Calculated properties

Task: estimate the PBEsol result for AlBAs$_2$ (space group R3m, #160) (-2.25% biaxial strain parallel to (0001)).
Answer: bulk elastic modulus 101 GPa

Q: What does PBEsol give for ordered AlSb$_{0.75}$As$_{0.25}$ (space group P-43m, #215)?
A: The bulk elastic modulus is 58 GPa.

Task: estimate the LDA result for NbC (space group P-6m2, #187).
Answer: bulk elastic modulus 299 GPa
Measurements on NbC (Fm-3m) find a bulk modulus of 300 GPa (ultrasonic).

Task: estimate the PBEsol result for SrCd$_4$ (space group I4/mmm, #139).
Answer: bulk elastic modulus 45 GPa

Task: estimate the PBEsol result for ZnTeO4 (space group P2/c).
Answer: bulk elastic modulus 141 GPa

Q: What does PET-OMAD-S (machine-learned potential) give for Ga$_2$Se$_3$ (space group R-3c, #167)?
A: The bulk elastic modulus is 72 GPa.
In the lab, Ga2Se3 (Cc) shows a bulk modulus of 51 GPa (powder, high-pressure X-ray diffraction).

Q: What does PET-OMAD-S (machine-learned potential) give for LiZnN (space group F-43m, #216)?
A: The bulk elastic modulus is 123 GPa.

Q: What does r2SCAN give for L12 NbRh$_3$?
A: The bulk elastic modulus is 274 GPa.

Task: estimate the PET-OMAD-S (machine-learned potential) result for La$_3$ZnAg$_2$ (space group P-3m1, #164).
Answer: bulk elastic modulus 52 GPa

Task: estimate the PBEsol result for RhNiAg$_2$ (space group P4/mmm, #123).
Answer: bulk elastic modulus 171 GPa

Q: What does PBEsol give for TaMo$_2$ (space group P-3m1, #164)?
A: The bulk elastic modulus is 257 GPa.

Task: estimate the PET-OMAD-S (machine-learned potential) result for Hf$_2$ZrC$_2$N (space group P3m1, #156).
Answer: bulk elastic modulus 235 GPa

Task: estimate the EAM (force field) result for W$_4$Ti (space group R-3m, #166).
Answer: bulk elastic modulus 239 GPa

Task: estimate the PBEsol result for B1 ScP.
Answer: bulk elastic modulus 104 GPa

Task: estimate the PET-OMAD-S (machine-learned potential) result for Ge$_5$C$_3$ (space group P-43m, #215).
Answer: bulk elastic modulus 132 GPa

Q: What does LDA give for Cr (space group Im-3m, #229)?
A: The bulk elastic modulus is 300 GPa.
Measurements on it find a bulk modulus of 162 GPa (bcc, single crystal, 300 K, adiabatic).

Task: estimate the PBEsol result for ordered In$_{0.25}$Ga$_{0.75}$P (space group P-4m2, #115).
Answer: bulk elastic modulus 79 GPa

Q: What does PBEsol give for wurtzite ZnS?
A: The bulk elastic modulus is 79 GPa.
In experiments on it, the bulk modulus is 76 GPa (single crystal).

Q: What does PET-OMAD-S (machine-learned potential) give for B$_2$PN (space group Cm, #8)?
A: The bulk elastic modulus is 222 GPa.

Q: What does PBE give for cubic CaF$_2$ (at 4 gigapascals)?
A: The bulk elastic modulus is 96 GPa.
In the lab, CaF2 (Fm-3m) at ambient pressure shows a bulk modulus of 82.74 GPa.

Task: estimate the r2SCAN result for CaCN$_2$ (space group R-3m, #166).
Answer: bulk elastic modulus 77 GPa

Task: estimate the PBEsol result for tetragonal LaC$_2$ (space group I4/mmm, #139).
Answer: bulk elastic modulus 102 GPa
In experiments on LaC2 (I4/mmm), the bulk modulus is 76.3 GPa (tetragonal CaC2-type, 300 K, synchrotron powder XRD in diamond anvil cell).

Task: estimate the PBEsol result for layered CoLiO₂ (space group No. 166) (15 GPa).
Answer: bulk elastic modulus 225 GPa
In the lab, CoLiO2 (R-3m) at ambient pressure shows a bulk modulus of 149.2 GPa.

Q: What does MACE-MPA-0 (machine-learned potential) give for NbTa$_2$VC$_4$ (space group P4/mmm, #123)?
A: The bulk elastic modulus is 343 GPa.

Q: What does LDA give for L10 PdAu?
A: The bulk elastic modulus is 212 GPa.

Q: What does MACE-MPA-0 (machine-learned potential) give for ScYN$_2$ (space group P4/nmm, #129)?
A: The bulk elastic modulus is 178 GPa.

Task: estimate the PBEsol result for TaVN (space group P3m1, #156).
Answer: bulk elastic modulus 266 GPa

Q: What does PBEsol give for zinc blende GaSb?
A: The bulk elastic modulus is 52 GPa.
When it is measured, the bulk modulus is 57 GPa (zincblende).

Q: What does PBEsol give for Ti$_2$RuMo (space group P4/mmm, #123)?
A: The bulk elastic modulus is 209 GPa.

Q: What does MACE-MPA-0 (machine-learned potential) give for CuGaS$_2$ (space group R-3m, #166)?
A: The bulk elastic modulus is 71 GPa.
As measured, CuGaS2 (chalcopyrite, I-42d) has a bulk modulus of 96 GPa.

Task: estimate the PBEsol result for HfAu$_2$Al (space group Fm-3m, #225).
Answer: bulk elastic modulus 160 GPa

Task: estimate the MACE-MPA-0 (machine-learned potential) result for TiNbC2 (space group P-3m1).
Answer: bulk elastic modulus 259 GPa